Computed values

In the lab, WO3 (P21/c) shows a formation enthalpy of -201.45 kcal/mol (298 K, yellow form). When monoclinic tungstic oxide (P2₁/c, #14) is calculated with r2SCAN+D4, the enthalpy of formation is -2.34 eV/atom.
Experiment gives HfN (Fm-3m) a bulk modulus of 306 GPa (rock salt, from single-crystal elastic constants). When rock salt hafnium(III) nitride (Fm-3m, #225) is calculated with DFT-PBEsol, the bulk modulus K is 286 GPa.
We ran PBE+D3 on double perovskite strontium aluminum niobate and found that its volume is 11.8 A^3/atom.
We ran PBE+D3 on KEuGeS4 (P21) (remark: without LO-TO splitting) and found that its ω_max(Γ) is 400 cm⁻¹.
Experiment gives Ru2MnGe (Fm-3m) an ordered moment of 3.8 μB (for Mn, neutron diffraction). We ran rVV10 on Heusler Ru₂MnGe and found that its μ_spin(Mn) is 2.94 μB.
When Pd (Fm-3m) is measured, the bulk modulus is 180 GPa (fcc). We ran PBE+D3 on Pd (Fm-3m) and found that its bulk modulus K is 194 GPa.
In experiments on LiCuVO4 (Imma), the static permittivity is 7.4 (single crystal, along a, 2 K, linear background of quasi-static polarisation loops). We ran revPBE on lithium copper vanadate (Imma, #74) (remark: it relaxed far from the starting structure) and found that its static k value is 10.6.
In experiments on Cs2MgSn3Se8 (P212121), the band gap is 1.92 eV (orthorhombic). When Cs₂MgSn₃Se₈ (P2₁2₁2₁, #19) (on the r2SCAN+rVV10 structure) is calculated with mTASK, the theoretical energy band gap is 2.50 eV.
We ran optB86b-vdW on Ag3VO4 (C2/c) and found that its enthalpy of formation is -1.20 eV/atom.
In experiments on ZrGeTe4 (Cmc21), a = 3.986, b = 15.95, c = 11.021 Å (orthorhombic layered, single crystal XRD, on the paper's own axes). When ZrGeTe4 (Cmc21) is calculated with vdW-DF2, the lattice parameter along the a axis is 4.176 Å, the b lattice parameter is 17.258 Å and the cell parameter along the c axis is 11.609 Å.
Measurements on LaNi12B6 (Cmc21) find a = 9.598, b = 7.414, c = 11.075 Å (diffraction, on the paper's own axes). We ran BLYP on LaNi₁₂B₆ (Cmc2₁, #36) and found that its lattice parameter along the a axis is 9.757 Å, its b lattice parameter is 7.538 Å and its cell parameter along the c axis is 11.282 Å.
Experimentally, Nb3Br8 (R-3m) has a = 7.08, c = 38.975 Å (β). We ran RPBE on beta-triniobium octabromide (remark: it relaxed far from the starting structure) and found that its lattice parameter along the a axis is 7.265 Å and its cell parameter along the c axis is 49.174 Å.
As measured, Mn2O3 (Pbca) has a formation enthalpy of -958 kJ/mol, or -1.99 eV/atom (orthorhombic). When α-dimanganese trioxide (Pbca, #61) is calculated with DFT-PBEsol, the enthalpy of formation is -1.62 eV/atom.
In the lab, Gd3Ga5O12 (Ia-3d) shows a = 12.384 Å (garnet, single crystal, Czochralski grown, slightly Gd-rich). We ran optB88-vdW on GGG garnet and found that its lattice parameter along the a axis is 12.471 Å.
Measurements on CrC6O6 (Pnma) find a = 11.769, b = 11.092, c = 6.332 Å (diffraction, on the paper's own axes). When chromium carbonyl (Pnma, #62) is calculated with rVV10, the lattice parameter along the a axis is 11.404 Å, the b lattice parameter is 10.860 Å and the cell parameter along the c axis is 6.156 Å.
We ran RPBE on molybdenum boron carbide (Cmcm, #63) and found that its volume is 10.6 A^3/atom.
As measured, ZrO2 (P21/c) has a volume of 11.70 Å³/atom (diffraction). We ran vdW-DF2 on monoclinic zirconium oxide and found that its volume is 12.6 A^3/atom.
We ran DFT (LDA) on Ba₂ZnSi₂O₇ (C2/c, #15) and found that its lattice parameter along the a axis is 8.319 Å, its b lattice parameter is 10.534 Å, its cell parameter along the c axis is 8.329 Å and its crystallographic angle β is 111.41 °.
We ran revPBE+D3 on PbVO₃Cl (Pnma, #62) and found that its enthalpy of formation is -1.84 eV/atom.
Experiment gives Ba4Ge3S9Cl2 (P63) a band gap of 2.91 eV (hexagonal). When Ba₄Ge₃S₉Cl₂ (P6₃, #173) is calculated with r2SCAN+rVV10, the theoretical Eg^dir is 3.10 eV.
Measurements on PbSiO3 (P2/c) find a volume of 14.79 Å³/atom (diffraction). When PbSiO3 (P2/c) is calculated with DFT-r2SCAN, the volume is 14.9 A^3/atom.
As measured, K4Si23 (Pm-3n) has a = 10.275 Å (clathrate I). We ran optB88-vdW on K₄Si₂₃ clathrate and found that its lattice parameter along the a axis is 10.342 Å.
As measured, CaTiO3 (Pnma) has a volume of 11.18 Å³/atom (298 K, diffraction). When cubic perovskite calcium titanium trioxide is calculated with DFT-HSE06, the volume is 11.3 A^3/atom.
When cadmium dichloride (R-3m, #166) is calculated with r2SCANh, the highest zone-center phonon frequency with LO-TO splitting is 236 cm⁻¹.
When NiAl (Pm-3m) is measured, the C44 is 112 GPa (B2, single crystal, 298 K). We ran vdW-DF-cx on B2 NiAl (Pm-3m) and found that its C33 is 222 GPa, its C44 is 123 GPa and its C66 is 123 GPa.
As measured, Cs (Im-3m) has a volume of 110.45 Å³/atom (5 K, diffraction). When caesium-I is calculated with LAK, the volume is 116.7 A^3/atom.
We ran revPBE+D3 on Cs₃Bi₂I₆Cl₃ (P-3m1, #164) and found that its enthalpy of formation is -1.19 eV/atom.
Experimentally, KClO3 (P21/m) has a volume of 17.05 Å³/atom (diffraction). We ran DFT-PBEsol on monoclinic KClO3 (P21/m) and found that its volume is 17.4 A^3/atom.
In the lab, ScIr (Pm-3m) shows a = 3.206 Å. We ran HSEsol on B2 ScIr (Pm-3m, #221) and found that its lattice parameter along the a axis is 3.180 Å.
As measured, FeGe (P213) has a saturation moment per atom of 0.5 μB (B20, bulk, field-saturated helimagnet). We ran HSE06+D3 on B20 iron monogermanide and found that its net magnetization is 1.16 μB per atom.
When TaV2 (Fd-3m) is measured, the bulk modulus is 194 GPa (C15, 298 K). When C15 TaV₂ is calculated with AM05, the bulk modulus K is 211 GPa.
Measurements on KMgF3 (Pm-3m) find a volume of 12.67 Å³/atom (diffraction). We ran revPBE+D3 on cubic perovskite potassium trifluoromagnesate and found that its volume is 13.3 A^3/atom.